Simulation summary

Ta3Pd2PtIn3 (P-62m) by DFT (LDA) → average DOS within approximately ±0.2 eV of the Fermi level 0.711 states/eV per atom
bcc Mo, ε$_{biax}$ = -2.25% in the (111) plane, all other strains zero by r2SCAN-L → average DOS within approximately ±0.2 eV of the Fermi level 0.604 states/eV per atom, avg. Fermi velocity v$_{F}$ 8.160 10⁵ m/s, strain energy per atom 32.28 meV atom⁻¹, average in-plane stress (tensile positive) -15.05 GPa
PtAgF4 (C2/m) by LDA+SOC → average DOS within approximately ±0.2 eV of the Fermi level 0.815 states/eV per atom
tetragonal palladium gallium phosphide Pd$_{5}$GaP (P4/mmm) by DFT-PBEsol → average DOS within approximately ±0.2 eV of the Fermi level 0.124 states/eV per atom, arithmetic mean of the Voigt and Reuss shear moduli 74.62 GPa, Hill-averaged Young's modulus 198.4 GPa, elastic stiffness c11 271.7 GPa, elastic stiffness c12 179.4 GPa, elastic stiffness c13 136.0 GPa
orthorhombic Zr$_{4}$CN$_{3}$ (Cmmm) by revTPSS → average DOS within approximately ±0.2 eV of the Fermi level 0.296 states/eV per atom
YPd2Sn2 (I4/mmm) by SCAN → average DOS within approximately ±0.2 eV of the Fermi level 0.492 states/eV per atom
orthorhombic ordered Zr$_{0.5}$Ti$_{0.5}$S (Pmma) by vdW-DF3-opt2 → average DOS within approximately ±0.2 eV of the Fermi level 0.488 states/eV per atom
HfPd5 (Cmmm) by DFT-HSE06 → average DOS within approximately ±0.2 eV of the Fermi level 0.213 states/eV per atom
tetragonal ytterbium nickel arsenide YbNi$_{2}$As$_{2}$ (I4/mmm), ε$_{biax}$ = +2% in the (100) plane, all other strains zero by MS-B86bl → average DOS within approximately ±0.2 eV of the Fermi level 0.483 states/eV per atom, strain energy per atom 9.012 meV atom⁻¹, average in-plane stress (tensile positive) 4.476 GPa
cubic Y$_{4}$Po$_{3}$Te (Pm-3m) by HISS → average DOS within approximately ±0.2 eV of the Fermi level 0.673 states/eV per atom
cubic Ba$_{4}$AsTe$_{3}$ (Pm-3m) by DFT-r2SCAN → average DOS within approximately ±0.2 eV of the Fermi level 0.666 states/eV per atom, arithmetic mean of the Voigt and Reuss shear moduli 16.12 GPa, Hill-averaged Young's modulus 41.28 GPa, elastic stiffness c11 71.93 GPa, elastic stiffness c12 11.03 GPa, elastic stiffness c44 10.22 GPa
trigonal Fe$_{3}$Co$_{2}$ intermetallic (P-3m1), under biaxial strain of -4.5% in the (0001) plane by BEEF-vdW → average DOS within approximately ±0.2 eV of the Fermi level 0.611 states/eV per atom, spin polarization near E$_{F}$ -53.54 %, largest on-site spin moment 2.710 μB
hexagonal cadmium scandium hafnium oxide CdSc$_{2}$HfO$_{6}$ (P-6m2) by M11-L → average DOS within approximately ±0.2 eV of the Fermi level 0.103 states/eV per atom
cubic manganese germanide MnGe (Pm-3m) by r2SCAN+SOC → average DOS within approximately ±0.2 eV of the Fermi level 0.776 states/eV per atom, largest on-site spin moment 3.918 μB, max. abs. orbital moment on a single atom 0.018 μB; vs experimental value: MnGe (B20, P213): ordered moment 1.81 μB (for Mn, neutron powder diffraction)
tetragonal FePt$_{2}$Ni intermetallic (P4/mmm) by DFT-r2SCAN → average DOS within approximately ±0.2 eV of the Fermi level 0.905 states/eV per atom, avg. Fermi velocity v$_{F}$ 3.965 10⁵ m/s, spin polarization near E$_{F}$ -63.70 %, largest on-site spin moment 3.363 μB
orthorhombic TiV$_{2}$W intermetallic (Immm), under biaxial strain of -3% in the (100) plane by DFT-r2SCAN → average DOS within approximately ±0.2 eV of the Fermi level 1.327 states/eV per atom, avg. Fermi velocity v$_{F}$ 3.092 10⁵ m/s, strain energy per atom 26.00 meV atom⁻¹, average in-plane stress (tensile positive) -9.273 GPa
Ti2Nb3Ru5 (P4/mmm) by AM05 → average DOS within approximately ±0.2 eV of the Fermi level 0.930 states/eV per atom
orthorhombic V$_{6}$WFe intermetallic (Amm2), under biaxial strain of +1% in the (001) plane by SG4 → average DOS within approximately ±0.2 eV of the Fermi level 1.066 states/eV per atom
tetragonal Ti$_{2}$WFe$_{3}$ intermetallic (P4/mmm) by vdW-DF-cx → average DOS within approximately ±0.2 eV of the Fermi level 0.744 states/eV per atom, spin polarization near E$_{F}$ 62.22 %, largest on-site spin moment 1.106 μB
monoclinic indium selenide In$_{2}$Se (C2/m) by mTASK → average DOS within approximately ±0.2 eV of the Fermi level 0.072 states/eV per atom
monoclinic Sc$_{4}$AsTe$_{4}$ (C2/m) by DFT-r2SCAN → average DOS within approximately ±0.2 eV of the Fermi level 0.334 states/eV per atom, arithmetic mean of the Voigt and Reuss shear moduli 37.33 GPa, Hill-averaged Young's modulus 90.33 GPa, Poisson's ratio (Hill) 0.210, longitudinal wave velocity of the polycrystalline aggregate 4.374 km/s, polycrystalline shear wave velocity 2.650 km/s
orthorhombic chromium manganese arsenide CrMnAs$_{2}$ (Pmn2$_{1}$) by HSEsol (remark: doubtful: it relaxed to a cell whose proportions differ from the given one's by over 8%) → average DOS within approximately ±0.2 eV of the Fermi level 0.242 states/eV per atom, spin polarization near E$_{F}$ 72.79 %, largest on-site spin moment 4.080 μB
tetragonal Sc$_{5}$Sb$_{4}$S (I4/m) by SOGGA → average DOS within approximately ±0.2 eV of the Fermi level 0.294 states/eV per atom
L12 FePd$_{3}$, -1.6% [110] uniaxial strain by DFT-r2SCAN → average DOS within approximately ±0.2 eV of the Fermi level 0.547 states/eV per atom, avg. Fermi velocity v$_{F}$ 3.732 10⁵ m/s, spin polarization near E$_{F}$ -48.98 %, largest on-site spin moment 3.574 μB, strain energy per atom 2.579 meV atom⁻¹, uniaxial stress (tension positive) -3.702 GPa; vs experimental value: unstrained FePd3 (Cu3Au type, Pm-3m): ordered moment 2.72 μB (for Fe, ordered state)
tetragonal indium tin phosphide InSnP (I4mm) by DFT-r2SCAN → average DOS within approximately ±0.2 eV of the Fermi level 0.448 states/eV per atom, avg. Fermi velocity v$_{F}$ 9.312 10⁵ m/s
L12 ZrPt3 (Pm-3m) by DFT (LDA) → average DOS within approximately ±0.2 eV of the Fermi level 0.168 states/eV per atom, avg. Fermi velocity v$_{F}$ 3.732 10⁵ m/s
monoclinic Sc$_{5}$Ni intermetallic (C2/m), P = 4 GPa by DFT-PBEsol → average DOS within approximately ±0.2 eV of the Fermi level 1.228 states/eV per atom
hexagonal ordered TiP$_{0.5}$Sb$_{0.5}$ (P6$_{3}$/mmc), +2% strain along the [11-20] axis, no transverse cell relaxation by MVS → average DOS within approximately ±0.2 eV of the Fermi level 0.357 states/eV per atom
monoclinic Fe$_{2}$Pt$_{3}$Pd$_{2}$ intermetallic (C2/m), fixed Fe$_{2}$Pt$_{3}$Ni$_{2}$ cell by DFT-r2SCAN → average DOS within approximately ±0.2 eV of the Fermi level 0.762 states/eV per atom, spin polarization near E$_{F}$ -36.25 %, largest on-site spin moment 3.228 μB
rhombohedral titanium gallium carbide Ti$_{2}$GaC (R3m), +2% strain along the [1-100] axis, no transverse cell relaxation by r2SCAN+SOC → average DOS within approximately ±0.2 eV of the Fermi level 0.296 states/eV per atom, avg. Fermi velocity v$_{F}$ 4.747 10⁵ m/s
tetragonal Sc$_{4}$BiTe$_{2}$Se (I4/mmm) by DFT-PBEsol → average DOS within approximately ±0.2 eV of the Fermi level 0.540 states/eV per atom
rhombohedral hafnium aluminum niobium nitride Hf$_{2}$Al$_{2}$NbN$_{5}$ (R-3m) by TM → average DOS within approximately ±0.2 eV of the Fermi level 0.176 states/eV per atom